Q: What does DFT-r2SCAN give for tetragonal intermetallic Ta₄NiGa (P4/mcc)?
A: The calculated E_gap is 0.00 eV.

Q: What does r2SCAN+rVV10 give for enargite-type copper(I) tetrathiophosphate?
A: The heat of formation is -0.38 eV per atom.

Q: What does DFT-r2SCAN give for tetragonal PrDyO₂Te (P4/nmm)?
A: The heat of formation is -3.20 eV per atom.

Q: What does r2SCAN+rVV10 give for LaOBr (P4/nmm) (remark: without LO-TO splitting)?
A: The maximum zone-center phonon frequency (no LO-TO splitting) is 452 1/cm.

Q: What does DFT-r2SCAN give for cubic silver orthovanadate (P4̄3n)?
A: The mean atomic volume is 14.2 Å³/atom.
In experiments on Ag3VO4 (C2/c), the volume is 14.55 Å³/atom (153 K, diffraction).

Q: What does a fit to the RPA's screening (on r2SCAN's bands) give for RbAgS (Cmcm)?
A: The inverse screening length is 1.22 Å⁻¹.

Q: What does r2SCAN+rVV10 give for Sn2SI2 (C2/m)?
A: The heat of formation is -0.41 eV per atom.

Task: estimate the RPBE result for RuCu4Al7 (R-3m) (compare: mixture).
Answer: volume calculated with the RPBE functional 15.10 Å³/atom and E_form (GGA-RPBE) -0.278 eV per atom

Q: What does HSE06+D3 give for orthorhombic NaMgAs (sodium magnesium arsenide) (Pnma)?
A: The heat of formation is -0.79 eV per atom.

Task: estimate the DFT-r2SCAN result for tetragonal lead bismuth oxybromide (P4mm).
Answer: theoretical density 7.08 g/cm^3 and energy above the lowest-energy combination of other phases 81 meV atom⁻¹

Q: What does r2SCAN+U give for ZnFe6O7 (R-3)?
A: The theoretical density is 5.96 g/cm^3.

Q: What does DFT-r2SCAN give for tetragonal BaNi₂Ge₂ (barium nickel germanide) (I4/mmm)?
A: The width of the spectral range with hyperbolic behavior is 0.00 eV, the CIE 1976 a,b chroma is 11, the lightness L* is 71, the a* is 9, the CIELAB yellow-blue coordinate b* is 6 and the minimum plasma frequency over polarization directions is 3.26 eV.

Task: estimate the evGW0 result for KBeSb (P-6m2).
Answer: calculated E_gap 1.75 eV

Q: What does HSE06 with spin-orbit coupling give for tungstenite (tungsten(IV) sulfide) (P6₃/mmc)?
A: The HSE06+SOC band gap is 1.51 eV, the valence-band-edge spin splitting calculated with HSE06 is 0.000 meV, the Rashba parameter at the valence band maximum (HSE06) is 0.00 eV Å, the CBM spin splitting (HSE06) is 0.000 meV, the Rashba spin-orbit coupling parameter at the bottom of the conduction band in HSE06 is 0.00 eV Å and the valley splitting energy at the top of the valence band with the HSE06 hybrid functional is 0.000 meV.
Experimentally, it has a band gap of 1.35 eV (indirect, bulk).

Task: estimate the r2SCAN+rVV10 result for tetragonal BaZn₂Sb₂ (barium zinc antimonide) (I4/mmm).
Answer: theoretical density 6.26 g/cm^3, energy above the lowest-energy combination of other phases 55 meV atom⁻¹, E_coh 2.85 eV per atom and DOS at the Fermi level 0.06 per eV per atom

Task: estimate the r2SCAN, of the electrons alone, at long wavelengths result for LiYSe2 (R-3m).
Answer: birefringence magnitude 0.203 and refractive index (RI) 2.466